Calculated properties

BaSrAgBi (F-43m, #216) by HSEsol (remark: doubtful) -> computed E_g (direct) 0.627 eV
FePd2Ni6 (C2/m) by DFT-r2SCAN -> density of states within about 0.2 eV of the Fermi energy 0.831 states/eV per atom, spin polarization P close to the Fermi level -69.44 %, maximum local spin moment 3.281 μ_B
GaAlNP (P-4m2, #115), C on the N site (C_N), substituted fraction x = 1/8 by DFT (LDA) -> density of states within about 0.4 eV of the Fermi energy 0.183 states/eV per atom
Pt5Se3S (P1) by GFN1-xTB (tight binding) -> density of states within about 0.4 eV of the Fermi energy 0.376 states/eV per atom
MgSn4Se5 (C2/m, #12), Ga on the Sn site (Ga_Sn) (site 2 of 2), substituted fraction x = 1/12 by DFT-PBEsol -> density of states within about 0.4 eV of the Fermi energy 0.219 states/eV per atom
SnGe5 (P2_1, #4), neutral Ge self-interstitial (Ge_i), tin-rich, 24 atoms/cell by DFT-HSE06 (remark: doubtful: it includes the strain energy of another functional's geometry) -> ΔE_f 2.13 eV
Y2Ni3 (Cmce, #64), (110)-oriented surface, 4.4 Å thick by DFT-PBEsol -> workfunction 3.31 eV
Na4AlGa3P4H4 (Cm, #8) by DFT-PBEsol -> directionally averaged hole effective mass (harmonic mean) 0.339 m₀, mixing energy relative to NaAlPH and NaGaPH in the P63mc structure 0.915 meV atom⁻¹
W2Ir3Zn (P4/mmm, #123), Li on the Zn site (Li_Zn), substituted fraction x = 1/4 by DFT-r2SCAN -> substitution energy E_sub 0.30 eV
Ca2Pd2Bi (P4/mbm, #127) by DFT-HSE06 -> computed bandgap energy 0.00 eV
La2CuZn4Ga3 (C222, #21), Li on the Zn site (Li_Zn) (site 3 of 3), substituted fraction x = 1/12 by r2SCAN+D3(BJ)-ATM -> density of states within about 0.4 eV of the Fermi energy 0.420 states/eV per atom
BaCaZn (C2/m, #12) by DFT-PBEsol -> minimum optical phonon frequency ω_min at the Γ point (imaginary modes negative) 41.40 cm^-1
PtAgF6 (R-3, #148) by DFT-r2SCAN -> density of states within about 0.4 eV of the Fermi energy 0.703 states/eV per atom
SnSe (tin selenide) (P2_1/m, #11), 2D slab, N = 4 layers by DFT-HSE06 (remark: doubtful: the cells may differ in a second way, such as a distortion that only some of them made, so their differences needn't come from the stated change) -> ionisation energy 4.43 eV [observed: SnSe (orthorhombic (GeS-type, Pnma)): ionisation energy 4.92 eV ((100) face, XPS secondary cut-off)]
ZrTiSnS6 (R3, #146), 2D slab, N = 2 layers by r2SCAN+D3(BJ) (remark: doubtful: the cells may differ in a second way, such as a distortion that only some of them made, so their differences needn't come from the stated change) -> ionisation energy 6.76 eV
BaSO4 (Pnma) by DFT-HSE06 -> computed largest energy gap near the Fermi level 8.064 eV, computed energy gap between occupied and unoccupied states 8.064 eV
LaGaSe2 (Pmn21), neutral H interstitial, 32-atom cell, from the pure elements by DFT-PBEsol -> ΔE_f 0.94 eV
Cs2BiCl5 (I4mm, #107), neutral vacancy on the Bi sublattice (V_Bi), 32-atom host supercell by DFT-r2SCAN -> total magnetization of the cell 0.999 μ_B, maximum local spin moment 0.275 μ_B
hexagonal magnesium boron nitride, Ti on the Mg site (Ti_Mg) (3-fold site), substituted fraction x = 1/24 by DFT-r2SCAN (remark: doubtful: the moment doesn't fit the electron count, so bands are partly filled on this k-mesh) -> total magnetization of the cell 1.375 μ_B, maximum local spin moment 0.793 μ_B
Al5P2AsSb2 (Imm2), (100) surface, 4.1 Å film by DFT-r2SCAN -> surface energy σ 0.61 J m⁻²
La3GaO (C2/m, #12), neutral vacancy on the La sublattice (V_La) (15-fold site), 30-atom host supercell by DFT-PBEsol -> density of states within about 0.4 eV of the Fermi energy 0.945 states/eV per atom
RbAuTe (P6_3/mmc, #194), Sb on the Te site (Sb_Te), substituted fraction x = 1/8 by DFT-PBEsol -> substitution energy E_sub 0.81 eV
Ba4Sr4SiGe3 (P-43m, #215) by DFT-PBEsol -> mixing energy relative to BaSrSi and BaSrGe in the F-43m structure 0.063 meV atom⁻¹
Ta2Mo2C3 (C2/m, #12) by DFT-HSE06 (remark: doubtful: it includes the strain energy of another functional's geometry) -> E_form -0.46 eV atom⁻¹
Zr3Co2Ga4 (C2/m, #12), (110)-oriented surface, 14.9 Å thick by DFT-r2SCAN -> density of states within about 0.2 eV of the Fermi energy 0.610 states/eV per atom
ZnPb2SnSe2S2 (P2_1/m, #11) by DFT-PBEsol -> cell volume per atom 25.7 Å³/atom
LaPdIn4 (Cmcm, #63), (110)-oriented surface, 13.2 Å thick by DFT-HSE06 -> workfunction 3.59 eV
YbCuSb (P6_3mc, #186) by DFT-r2SCAN (remark: doubtful) -> density of states within about 0.2 eV of the Fermi energy 0.048 states/eV per atom
TiIrCoGe (I-4m2) by r2SCAN+rVV10 -> computed energy gap between occupied and unoccupied states 0.000 eV
Ga2Al2AsSb3 (P1) by DFT-r2SCAN -> a-axis lattice constant 4.272 Å, b 7.389 Å, cell parameter along the c axis 7.389 Å
TiHf2NbC4 (R3m, #160), neutral vacancy on the C sublattice (V_C) (next to 6 Hf), 32-site supercell, all Δμ = 0 relative to the elemental phases by PET-OMat-S (machine-learned potential) -> ΔE_f 1.28 eV
GeSi15 (R3, #146), P on the Si site (P_Si) (site 5 of 7), substituted fraction x = 1/30 by r2SCAN-L (remark: doubtful: it includes the strain energy of another functional's geometry) -> substitution energy E_sub 0.03 eV